stishovite (silica)
functional: DFT (PBEsol)
highest zone-centre vibration of the computed cell: 925.9 cm⁻¹

LaY2LuO6 (Cm)
functional: DFT (PBE)
remark: doubtful
hole mass (harmonic mean over directions): 3.304 m_e

MgZn3O4 (I-42m), (001) biaxial strain, ε = +1.5%
functional: HSE06@PBE
calculated band gap: 2.91 eV
expt.: MgZn3O4 (alloy, P63mc): band gap = 3.83 eV (film, optical absorption)

Fe2PtCo9 (P4/mmm)
functional: DFT (LDA)
density: 11.02 g/cm³
mean distance to the nearest neighbour: 2.425 Å
lattice constant a: 3.483 Å
lattice constant c: 10.40 Å
mean distance from the Co site to its 12 nearest neighbours: 2.459 Å

Rb2AgSbO4 (P2_1/m), using the Rb2AgAsO4 cell parameters
functional: DFT (PBEsol)
mean distance to the nearest neighbour: 2.143 Å
mean distance from the Sb site to its 4 nearest neighbours: 1.897 Å

goethite (HFeO2) (Pnma)
functional: DFT (PBE)
lattice constant a: 10.03 Å
lattice constant b: 3.020 Å
lattice constant c: 4.662 Å
density: 4.181 g/cm³
mean distance to the nearest neighbour: 1.434 Å
expt.: a = 9.951, b = 3.018, c = 4.598 Å (273 K, diffraction, on the paper's own axes), density = 4.4 g/cm³ (goethite)

AlAg (R-3m)
functional: revPBE
volume: 17.3 Å³ per atom

PtNi3Si4 (Pm), (001) biaxial strain, ε = +0.75%
functional: DFT (r2SCAN)
volume: 12.8 Å³ per atom

AgBi3 (Cmmm)
functional: TPSS
calculated band gap: 0.00 eV

Ni3Cu (I4/mmm)
functional: PET-OMat-S (machine-learned potential)
volume: 11.0 Å³ per atom

Ru3Cu (Pmm2)
functional: DFT (PBEsol)
volume: 13.0 Å³ per atom

CsPbBrI2 perovskite (P4/mmm)
functional: DFT (r2SCAN)
energy of formation: -1.40 eV per atom

Cu2MnO4 (Imma)
functional: PBE+U
volume: 12.6 Å³ per atom

molybdenum trioxide, 2D sheet, +1% in-plane uniaxial strain perpendicular to the shortest lattice vector, other dimensions fixed
functional: DFT (PBE)
ionization potential: 8.57 eV

Hf4TiCN4 (R3m), +1.5% [11-20] uniaxial strain
functional: DFT (PBE)
mean transverse strain: -0.376 %

zinc-blende silicon carbide, under biaxial strain of +1.5% in the (001) plane, other dimensions fixed
functional: DFT (PBEsol)
remark: without LO-TO splitting
top optical phonon: 761 cm⁻¹
expt.: unstrained SiC (3C (zinc blende), F-43m): highest zone-centre phonon = 797.5 cm⁻¹ (292 K, FTIR reflectance)